Computed values

Mg3Cd2ZnS6 (P-4m2, no. 115) by PET-OMat-S (machine-learned potential) => elastic stiffness coefficient c44 28.22 GPa, polycrystalline Poisson's ratio ν (Hill average) 0.339, v_L (polycrystal) 5.048 km s⁻¹, isotropic aggregate V_S 2.494 km s⁻¹, Debye temperature from elastic wave velocities 290.7 K
Ca2Pt3Sb (R-3m, no. 166) by DFT-PBEsol (remark: without LO-TO splitting) => highest-frequency Γ mode without LO–TO splitting 230 cm⁻¹
Pt5PdSi3 (Amm2, no. 38) by PET-OMat-S (machine-learned potential) => formation energy from the elements -0.6 eV atom⁻¹
In4Al3P4Sb3 (R3m) by DFT-PBEsol => bulk modulus 59 GPa
ScSe (F-43m, no. 216) by DFT-r2SCAN => calculated band gap E_g 0.0 eV
M-YTaO4 (C2/c) by DFT-r2SCAN (remark: without LO-TO splitting) => highest-frequency Γ mode without LO–TO splitting 820 cm⁻¹ [measured: highest zone-centre phonon = 825 cm⁻¹ (powder, Raman at room temperature)]
CoCuAl2 (Pmc21, no. 26) by DFT-HSE06 => calculated band gap E_g 0.0 eV
Os2N (P63/mmc) by DFT-r2SCAN => average volume per atom 11 A^3/atom
CaMgSe2 (P4/mmm, no. 123), biaxial ε_∥ = -1.5%, (100) plane by B3LYP => calculated band gap E_g 2.5 eV
Rb2Mg3GeP4 (C222, no. 21) by PET-MAD-S 1.6 (machine-learned potential) => average volume per atom 26 A^3/atom
2H-SiC (P63mc, no. 186), biaxial ε_∥ = -1.5%, (11-20) plane by DFT-r2SCAN => lattice parameter along the a axis 3.044 Å, c-axis lattice parameter 4.971 Å, ρ 3.306 g/cm³, average nearest-neighbor distance 1.862 Å, shortest C–X distance (X in the first shell) 1.862 Å, d_max from C to its first coordination shell 1.873 Å [measured: unstrained SiC (2H wurtzite, P63mc): density = 3.2 g/cm³ (single crystal, X-ray density, X-ray diffraction); unstrained SiC (α, hexagonal, P63mc): a = 3.082, c = 5.039 Å]
In2Ga2S3Se (R3m, no. 160), biaxial ε_∥ = +2%, (0001) plane by SevenNet-0+D3(BJ) (machine-learned potential) => lowest zone-center optical phonon frequency (negative if imaginary) 19.91 cm⁻¹
FeMg2 (Cmcm, no. 63) by rMS-RPBEl => magnetic moment per atom 0.8 μB per atom
TiIrRhIn (I-4m2), -0.5% biaxial strain in the (001) plane by SCAN+rVV10 => DOS within ~0.2 eV of E_F 0.270 states/eV per atom, Fermi velocity averaged over the Fermi surface 7.023 10⁵ m/s, elastic strain energy 0.977 meV per atom, average in-plane normal stress (+ tensile, − compressive) -1.515 GPa
Pb4Bi2O (I4/mmm), on the lattice of Ca4Bi2O by WC => DOS within ~0.2 eV of E_F 0.254 states/eV per atom
CaTiF6 (C2/m, no. 12) by DFT-HSE06 => calculated band gap E_g 7.1 eV
K2GeCl6 (I4/m, no. 87), under +3% shear between [100] and [001] by GW (G0W0 from PBEsol) => calculated band gap E_g 4.6 eV
K4Na2PAs (P-6m2, no. 187) by PET-OMat-S (machine-learned potential) => lowest zone-center optical phonon frequency (negative if imaginary) 58.65 cm⁻¹
NbMo7 (Im-3m, no. 229) by DFT (LDA) => DOS within ~0.2 eV of E_F 0.613 states/eV per atom
SnO2 (P-3m1) by HSE06+D3(BJ) => average volume per atom 13 A^3/atom [measured: SnO2 (P42/mnm): volume = 11.92 Å³/atom (diffraction)]
In2PTe (P4/mmm, no. 123) by PET-OMAD-S (machine-learned potential) => average volume per atom 25 A^3/atom
InAl2BP4 (R3m, no. 160) by DFT-r2SCAN => average volume per atom 20 A^3/atom
HfZrTiS6 (P312, no. 149) by rVV10 => bulk modulus 41 GPa
PtAl4 (R-3m), on the lattice of NiAl4 by DFT-HSE06 => DOS within ~0.2 eV of E_F 0.274 states/eV per atom
Ba3MgO4 (R-3c, no. 167) by rigid-ion Morse (force field) => G_VRH 30.03 GPa, Young's modulus (Voigt–Reuss–Hill average) 76.98 GPa, elastic stiffness coefficient c11 110.5 GPa, elastic stiffness coefficient c12 41.13 GPa, elastic stiffness coefficient c13 32.62 GPa, elastic stiffness coefficient c33 97.78 GPa
AuIn2 (Fm-3m) by DFT-HSE06 => DOS within ~0.2 eV of E_F 0.305 states/eV per atom, Fermi velocity averaged over the Fermi surface 13.85 10⁵ m/s
Sc3Ir2Ag (Cmmm, no. 65), at the lattice parameters of Sc3Ir2Cu by DFT-PBEsol => resistivity ρ at 300 K 11 μΩ cm
La2H2ClI3 (P3m1), on the lattice of Y2H2ClI3 by r²SCAN+D3(BJ) => lowest zone-center optical phonon frequency (negative if imaginary) 22.39 cm⁻¹
Ca2MgS3 (Cc, no. 9), at the lattice parameters of Ca2MgSe3 by DFT-HSE06 => calculated E_g^dir 4.012 eV
gamma-Si3N4 (Fd-3m), +2% biaxial strain in the (111) plane by DFT-PBEsol => elastic strain energy 16.13 meV per atom, average in-plane normal stress (+ tensile, − compressive) 14.97 GPa
CsKLi2Cl4 (Cmmm) by DFT-HSE06 (remark: doubtful) => m_h* (harmonic average over directions) 1.501 mₑ
MgNiIn (I4mm, no. 107) by DFT-HSE06 => DOS within ~0.2 eV of E_F 0.294 states/eV per atom, Fermi velocity averaged over the Fermi surface 8.462 10⁵ m/s